{"formula": "YGa", "sg": "Pm-3m", "xc": "r2SCAN", "rigidity modulus [GPa]": 35, "Young modulus [GPa]": 90}
{"formula": "AsO₃Sc", "sg": "Pnma", "xc": "HSE06", "theoretical Eg (direct) [eV]": 3.74}
{"formula": "Be₃Ta", "sg": "R3̄m", "xc": "LDA", "rigidity modulus [GPa]": 151, "Young modulus [GPa]": 353}
{"formula": "AlIr₃Sc₂", "sg": "P3̄m1", "case": "(112̄0) surface", "xc": "r2SCAN", "surface energy σ [J/m^2]": 2.15}
{"formula": "In11Sb3O24", "sg": "P1", "case": "(12-1) surface", "xc": "r2SCAN", "surface energy σ [J/m^2]": 1.17}
{"formula": "wurtzite InP", "sg": "P63mc", "xc": "HSE06 with spin-orbit coupling", "theoretical energy gap [eV]": 1.45, "expt.": "InP (P63mc): band gap = 1.42 eV (nanostructure, 300 K, photoluminescence)"}
{"formula": "LaLiN", "sg": "P4/nmm", "xc": "r2SCAN", "average volume per atom [Å^3/atom]": 19.4}
{"formula": "Al₂Se₄Zn", "sg": "I4̄", "xc": "r2SCAN+rVV10", "average volume per atom [Å^3/atom]": 23.8, "expt.": "volume = 23.58 Å³/atom (diffraction)"}
{"formula": "Br₃₂CaGa₈Ge₃", "sg": "C2/m", "xc": "HSE06", "theoretical energy gap [eV]": 3.57}
{"formula": "MgPd₂Sb", "sg": "Fm3̄m", "xc": "r2SCAN", "calculated density [g cm⁻³]": 8.72, "E_hull (compound itself excluded from the hull) [meV per atom]": 31, "cohesive energy of the solid [eV atom⁻¹]": 3.71, "DOS at the Fermi level [per eV per atom]": 0.30}
{"formula": "Ge₁₅O₄₈Sn₈V", "sg": "P1", "xc": "HSE06", "theoretical energy gap [eV]": 2.19}
{"formula": "CTi₂", "sg": "I4₁/amd", "xc": "r2SCAN", "calculated density [g cm⁻³]": 4.47, "E_hull (compound itself excluded from the hull) [meV per atom]": 56, "cohesive energy of the solid [eV atom⁻¹]": 6.35, "DOS at the Fermi level [per eV per atom]": 0.66}
{"formula": "Br₅Rb₂Sb", "sg": "Pnma", "case": "(010) surface", "xc": "r2SCAN+rVV10", "remark": "perhaps lowered by a distortion", "surface energy σ [J/m^2]": 0.20}
{"formula": "ordered Hf₀.₈₇₅Ti₀.₁₂₅O₂", "sg": "P1̄", "xc": "HSE06", "theoretical energy gap [eV]": 4.67}
{"formula": "Al₂O₆Sr₃", "sg": "P2₁/c", "xc": "r2SCAN+rVV10", "calculated density [g cm⁻³]": 4.02, "E_hull (compound itself excluded from the hull) [meV per atom]": 48, "cohesive energy of the solid [eV atom⁻¹]": 5.98}
{"formula": "S₄Sc₂Y", "sg": "C2/m", "xc": "r2SCAN", "heat of formation [eV atom⁻¹]": -2.27}
{"formula": "CaRh3B2", "sg": "P6/mmm", "case": "(10-10) surface", "xc": "r2SCAN", "vacuum work function [eV]": 2.86}
{"formula": "LaAuS2", "sg": "Pbcm", "xc": "the Wannier-Mott model (on r2SCAN's masses and permittivity)", "remark": "by the Wannier-Mott model", "theoretical excitonic binding energy entering the optical bandgap [eV]": 0.09}
{"formula": "AlBiMg₁₄", "sg": "P6̄m2", "xc": "r2SCAN", "net spin moment [μ_B/atom]": 0.00}
{"formula": "BiInSn", "sg": "Pnma", "case": "(201) surface", "xc": "r2SCAN+rVV10", "surface energy σ [J/m^2]": 0.46}
{"formula": "Cu₂GaInSe₂Te₂", "sg": "C2", "case": "interstitial Zn atom (Znᵢ)", "xc": "r2SCAN+rVV10, against HSE06's band edges", "donor level below the CBM [eV]": 0.40, "depth ΔE of the deepest defect level from the closer of Ec and Ev [eV]": 0.40}
{"formula": "Mn2Pd7Sn3", "sg": "P-3m1", "case": "elements: metals", "xc": "r2SCAN", "formation energy of the most stable exchange antisite pair [eV]": 0.00}
{"formula": "Sr7Cu8CoO16", "sg": "Cm", "xc": "r2SCAN+U", "theoretical energy gap [eV]": 0.57}
{"formula": "Ca₃F₄₀HgTi₈", "sg": "Cm", "xc": "PBE0", "average volume per atom [Å^3/atom]": 15.8}
{"formula": "CoGaLa₂O₆", "sg": "Pmma", "case": "neutral O vacancy defect (VO)", "xc": "r2SCAN+rVV10", "ΔM_tot per vacancy [μB]": 0.00}
{"formula": "HoZrPt6", "sg": "Fm-3m", "xc": "r2SCAN", "rigidity modulus [GPa]": 95, "Young modulus [GPa]": 250}
{"formula": "Ho₂MnNiO₆", "sg": "P2₁/c", "xc": "r2SCAN+U, with faces that a learned potential relaxed and DFT didn't", "E_f (5 nm NP, from slabs relaxed by MLIP, not DFT) [eV atom⁻¹]": -2.762}
{"formula": "Fe₄Si₇Zr₄", "sg": "I4/mmm", "xc": "r2SCAN", "incompressibility [GPa]": 158}
{"formula": "DyH₂Rh", "sg": "P4/mmm", "xc": "r2SCAN", "remark": "4f levels left out", "theoretical energy gap [eV]": 0.00}
{"formula": "Bi₂CoTi₄", "sg": "I4/mcm", "xc": "r2SCAN", "remark": "the magnetic order is undecided", "highest magnetic moment on any atom [μB]": 0.40, "magnetic polarization J [T]": 0.00, "spin polarization ratio at the Fermi energy (absolute value) [%]": 0.00, "min(E_non-FM) − EFM [meV per magnetic atom]": -4}
{"formula": "InLa₂O₂", "sg": "Cmcm", "case": "without spin polarization", "xc": "r2SCAN", "average volume per atom [Å^3/atom]": 24.7}
{"formula": "Cd₂CuO₈P₂", "sg": "P2₁/c", "xc": "r2SCAN+U", "incompressibility [GPa]": 107}